Simulation summary

α-Fe (+3% biaxial strain in the (001) plane, other dimensions held) was studied in revTPSS, where its density of states within about 0.2 eV of the Fermi level equals 0.997 states/eV per atom, its mean Fermi velocity equals 3.776 10⁵ m/s, its spin polarisation near the Fermi level equals 33.56 %, its largest spin moment on one atom equals 2.250 μB, its energy relative to the unstrained cell equals 28.87 meV/atom and its mean in-plane stress, positive in tension equals 12.66 GPa. In experiments on unstrained Fe (Im-3m), the ordered moment is 2.2 μB (for Fe, neutron scattering).
Within vdW-DF, Ti2CSi (space group Pmmn) is found to have a density of states within about 0.2 eV of the Fermi level of 0.390 states/eV per atom.
Within GGA-PBEsol, In3Na3P2 (space group #47) (on the lattice of Na3Li3P2) is found to have a density of states within about 0.2 eV of the Fermi level of 0.461 states/eV per atom.
Within PBEsol+SOC, δ-TaN is found to have a density of states within about 0.2 eV of the Fermi level of 0.420 states/eV per atom.
Within GGA-PBEsol, TiNi3Al2 (space group P-3m1) is found to have a density of states within about 0.2 eV of the Fermi level of 0.389 states/eV per atom.
Al2MgCGe (space group #156) (at 4.5 GPa) was studied in r²SCAN, where its density of states within about 0.2 eV of the Fermi level equals 0.120 states/eV per atom.
NaCl-type CeS (on the lattice of LaS) was studied in r²SCAN (remark: doubtful), where its density of states within about 0.2 eV of the Fermi level equals 0.959 states/eV per atom and its spin polarisation near the Fermi level equals 47.42 %.
Within GGA-PBE, a 2D slab of SnVSe4 is found to have a density of states within about 0.2 eV of the Fermi level of 0.499 states/eV per atom, a spin polarisation near the Fermi level of 64.18 % and a largest spin moment on one atom of 0.982 μB.
Within r²SCAN, TiSi (space group Cmmm) (+1.5% biaxial strain in the (001) plane) is found to have a density of states within about 0.2 eV of the Fermi level of 0.527 states/eV per atom, an energy relative to the unstrained cell of 4.498 meV/atom and a mean in-plane stress, positive in tension of 3.215 GPa.
WTiZrSi6 (space group #3) (+1.5% biaxial strain in the (001) plane) was studied in WC, where its density of states within about 0.2 eV of the Fermi level equals 0.270 states/eV per atom.
Within r²SCAN, Al2Zn (space group #164) (-3% biaxial strain in the (0001) plane, other dimensions held) is found to have a density of states within about 0.2 eV of the Fermi level of 0.328 states/eV per atom, a mean Fermi velocity of 13.02 10⁵ m/s, an energy relative to the unstrained cell of 24.25 meV/atom and a mean in-plane stress, positive in tension of -8.546 GPa.
Zn2PbSn (space group Pm) was studied in LAK, where its density of states within about 0.2 eV of the Fermi level equals 0.367 states/eV per atom and its mean Fermi velocity equals 11.81 10⁵ m/s.